DFT results

La2FeScO6 (P4/mmm) | vdW-DF-C09 | density of electronic states g(E) within roughly 0.2 eV on either side of the Fermi level 0.397 states/eV per atom | spin polarisation of the electronic states near the Fermi level -77.59 %
WCo2 (P-3m1), in the WMo2 lattice | LDA | density of electronic states g(E) within roughly 0.2 eV on either side of the Fermi level 1.633 states/eV per atom | spin polarisation of the electronic states near the Fermi level -38.45 % | highest spin magnetic moment among all atomic sites 0.950 μB
PtGe (P63mc) | GGA-PBEsol | density of electronic states g(E) within roughly 0.2 eV on either side of the Fermi level 0.419 states/eV per atom | avg. Fermi velocity v_F 3.911 10⁵ m/s | energy difference ΔE with respect to the Pnma phase 293.0 meV/atom
Ag6SnBi (Pmm2) | PBE+D3 | density of electronic states g(E) within roughly 0.2 eV on either side of the Fermi level 0.261 states/eV per atom
Pd2Ni2PtSi3 (Pm), on the lattice of Pd2Ni2GeSi3 | GGA-PBE | density of electronic states g(E) within roughly 0.2 eV on either side of the Fermi level 0.505 states/eV per atom
B2 PtAl (Pm-3m) | rev-vdW-DF2 | density of electronic states g(E) within roughly 0.2 eV on either side of the Fermi level 0.332 states/eV per atom | avg. Fermi velocity v_F 10.14 10⁵ m/s
BaAu2 (P6/mmm) | GGA-PBE (remark: doubtful) | density of electronic states g(E) within roughly 0.2 eV on either side of the Fermi level 0.304 states/eV per atom | avg. Fermi velocity v_F 7.003 10⁵ m/s
TiBiFe2O6 (R3), at 12 GPa | GGA-PBE | density of electronic states g(E) within roughly 0.2 eV on either side of the Fermi level 0.724 states/eV per atom | highest spin magnetic moment among all atomic sites 3.502 μB
LaY (P-6m2), at p = 2 GPa | GGA-PBE | density of electronic states g(E) within roughly 0.2 eV on either side of the Fermi level 1.730 states/eV per atom
CoNi4Pd5 (P-6m2) | GGA-PBE (remark: doubtful: the run may have ended in a false, metastable or unconverged electronic or spin state) | density of electronic states g(E) within roughly 0.2 eV on either side of the Fermi level 2.631 states/eV per atom | spin polarisation of the electronic states near the Fermi level -20.92 % | highest spin magnetic moment among all atomic sites 0.858 μB
Ir2NiCuAl4 (Cmmm), +2.4% strain applied along the [010] axis | GGA-PBEsol | density of electronic states g(E) within roughly 0.2 eV on either side of the Fermi level 0.328 states/eV per atom | ΔE vs. the undeformed cell 2.761 meV/atom | applied uniaxial stress (σ > 0 for tension) 2.537 GPa
Ta2VC3 (Immm), +2.4% biaxial strain in the (001) plane, other dimensions held | r²SCAN | density of electronic states g(E) within roughly 0.2 eV on either side of the Fermi level 0.462 states/eV per atom | ΔE vs. the undeformed cell 28.16 meV/atom | mean in-plane normal stress in the tension-positive convention 16.99 GPa
stannite Cu2MnSnS4 (I-42m), -0.75% uniaxial strain along [100] | GGA-PBE | density of electronic states g(E) within roughly 0.2 eV on either side of the Fermi level 0.120 states/eV per atom | spin polarisation of the electronic states near the Fermi level 18.53 % | highest spin magnetic moment among all atomic sites 3.949 μB | ΔE vs. the undeformed cell 0.107 meV/atom [experimental value: unstrained Cu2MnSnS4 (I-42m): ordered moment = 4.28 μB (single crystal, for Mn, 2 K, single-crystal neutron diffraction)]
kappa-Fe3AlC | r²SCAN | density of electronic states g(E) within roughly 0.2 eV on either side of the Fermi level 0.744 states/eV per atom | spin polarisation of the electronic states near the Fermi level -50.40 % | highest spin magnetic moment among all atomic sites 1.948 μB
MoFeNi2 (P4/mmm) | r²SCAN | density of electronic states g(E) within roughly 0.2 eV on either side of the Fermi level 0.708 states/eV per atom | highest spin magnetic moment among all atomic sites 3.207 μB
RuPtS4 (Cmmm) | LAK | density of electronic states g(E) within roughly 0.2 eV on either side of the Fermi level 0.797 states/eV per atom
W3CrN4 (P3m1), in the W3MoN4 lattice | GGA-PBEsol | density of electronic states g(E) within roughly 0.2 eV on either side of the Fermi level 0.854 states/eV per atom | highest spin magnetic moment among all atomic sites 0.000 μB
SnTe (P63/mmc) | PW91 | density of electronic states g(E) within roughly 0.2 eV on either side of the Fermi level 0.158 states/eV per atom | avg. Fermi velocity v_F 5.998 10⁵ m/s
ordered Mg0.5Hg0.5S (P4/mmm) | revPBE+D3(BJ) | density of electronic states g(E) within roughly 0.2 eV on either side of the Fermi level 0.211 states/eV per atom | avg. Fermi velocity v_F 5.536 10⁵ m/s
LiAlPI (P63mc) | PBE+D3 (remark: doubtful) | density of electronic states g(E) within roughly 0.2 eV on either side of the Fermi level 0.169 states/eV per atom
MgLa6In (P4/mmm) | GGA-PBE | density of electronic states g(E) within roughly 0.2 eV on either side of the Fermi level 1.273 states/eV per atom
NiAuMg2 (P4/mmm), under biaxial strain of +1% in the (110) plane, other dimensions fixed | optB86b-vdW | density of electronic states g(E) within roughly 0.2 eV on either side of the Fermi level 0.466 states/eV per atom | avg. Fermi velocity v_F 6.695 10⁵ m/s
GeSc2Se2Te2 (R3m) | r²SCAN | density of electronic states g(E) within roughly 0.2 eV on either side of the Fermi level 0.194 states/eV per atom
TaGa3 (I4/mmm) | GGA-PBEsol | density of electronic states g(E) within roughly 0.2 eV on either side of the Fermi level 0.192 states/eV per atom
α-Sn (Fd-3m) | revPBE | density of electronic states g(E) within roughly 0.2 eV on either side of the Fermi level 0.043 states/eV per atom
Co3Pd (P-6m2) | GGA-PBE | density of electronic states g(E) within roughly 0.2 eV on either side of the Fermi level 0.973 states/eV per atom | avg. Fermi velocity v_F 3.014 10⁵ m/s | spin polarisation of the electronic states near the Fermi level -67.87 % | highest spin magnetic moment among all atomic sites 1.800 μB
AgCu5Sn2 (Pmm2), +1.6% biaxial strain in the (001) plane, other dimensions held | r²SCAN | density of electronic states g(E) within roughly 0.2 eV on either side of the Fermi level 0.238 states/eV per atom | mean in-plane normal stress in the tension-positive convention 3.704 GPa
ordered Ni3Ga0.5Al0.5 (P4/mmm), -1.5% (001) biaxial strain | GGA-PBEsol | density of electronic states g(E) within roughly 0.2 eV on either side of the Fermi level 0.923 states/eV per atom | spin polarisation of the electronic states near the Fermi level -37.03 % | highest spin magnetic moment among all atomic sites 0.231 μB | ΔE vs. the undeformed cell 3.873 meV/atom | mean in-plane normal stress in the tension-positive convention -3.619 GPa
SiPb (P63mc) | r²SCAN | density of electronic states g(E) within roughly 0.2 eV on either side of the Fermi level 0.046 states/eV per atom
ordered TiSi0.5Ge0.5 (Pmma), -1% (010) biaxial strain | GGA-PBEsol | density of electronic states g(E) within roughly 0.2 eV on either side of the Fermi level 0.540 states/eV per atom | ΔE vs. the undeformed cell 1.377 meV/atom | mean in-plane normal stress in the tension-positive convention -1.236 GPa
CuGaS2 (P3m1) | GGA-PBE | density of electronic states g(E) within roughly 0.2 eV on either side of the Fermi level 0.128 states/eV per atom | energy difference ΔE with respect to the I-42d phase 97.54 meV/atom
InLiO (P4/mmm), +4.5% biaxial strain in the (110) plane, other dimensions held | rSCAN | density of electronic states g(E) within roughly 0.2 eV on either side of the Fermi level 0.148 states/eV per atom | ΔE vs. the undeformed cell 30.71 meV/atom | mean in-plane normal stress in the tension-positive convention 7.743 GPa